* CdZnSnO4 (Imma), -4.5% uniaxial strain along [100], other dimensions held: HSE06@PBE theoretical smallest direct gap 2.219 eV
* tungsten molybdenum sulfide (WMoS4), 2D form, -1.5% uniaxial strain along a shortest lattice vector: DFT (PBE) lattice constant a 3.138 Å, lattice constant b 5.537 Å, mean distance to the nearest neighbour 2.408 Å, height between the outermost atoms 3.146 Å, shortest distance from Mo to its first shell of neighbours 2.406 Å, longest distance from Mo to its first shell of neighbours 2.425 Å
* TaMn2 Laves phase: DFT (PBEsol) density of states within about 0.4 eV of the Fermi level 1.407 states/eV per atom, spin polarisation near the Fermi level 0.07 %, largest spin moment on one atom 0.235 μB
* zinc-blende AlP (F-43m): PBEsol0 theoretical smallest direct gap 4.780 eV [experiment: smallest direct gap 3.6 eV (cubic, 4.2 K, at Γ point)]
* indium gallium phosphide (InGa2P3) (Cc): GFN1-xTB (tight binding) lowest optical phonon at the zone centre (negative if imaginary) 61.60 cm⁻¹
* LaOBiS2 (P4/nmm), +1.5% uniaxial strain along [110]: PBE+D3(BJ) mean transverse strain -0.369 %
* GeSb2S4 (R3m), +1.5% biaxial strain in the (0001) plane, other dimensions held: rev-vdW-DF2 energy relative to the unstrained cell 3.512 meV/atom, mean in-plane stress, positive in tension 1.716 GPa
* HfSnSe4, sheet, -1% uniaxial strain along a shortest lattice vector: DFT-LDA density of states within about 0.2 eV of the Fermi level 0.204 states/eV per atom
* K2AgLuCl6 (Fm-3m): DFT-LDA energy of formation -1.92 eV per atom
* 1T-TiTe2 (P-3m1), -1.2% uniaxial strain along [1-100]: revPBE density of states within about 0.2 eV of the Fermi level 0.471 states/eV per atom, mean Fermi velocity 4.670 10⁵ m/s
* SiGe (P63mc), -4.5% biaxial strain in the (0001) plane, other dimensions held: GFN1-xTB (tight binding) (remark: without LO-TO splitting) top optical phonon 521 cm⁻¹ [experiment: Si0.5Ge0.5 (diamond-type random alloy, Fd-3m): highest zone-centre phonon 490 cm⁻¹ (film, 300 K, Raman scattering)]
* perovskite RbMnF3: DFT (PBE) (remark: not the ground state) energy of formation -2.57 eV per atom
* barium hafnium lead oxide (Ba2HfPbO6) (P4/mmm), +1.5% biaxial strain in the (001) plane: SCAN theoretical smallest direct gap 1.027 eV
* delta′-NbN (P63/mmc), +1% biaxial strain in the (0001) plane: DFT (PBEsol) lowest optical phonon at the zone centre (negative if imaginary) 165.6 cm⁻¹
* InB2P3 (P3m1): PET-MAD-S 1.6 (machine-learned potential) volume 16.1 Å³ per atom
* manganese niobium arsenide (MnNbAs2) (P-3m1), +2% biaxial strain in the (0001) plane: r2SCAN meta-GGA density of states within about 0.2 eV of the Fermi level 0.617 states/eV per atom, mean Fermi velocity 3.603 10⁵ m/s, spin polarisation near the Fermi level -35.90 %, largest spin moment on one atom 3.289 μB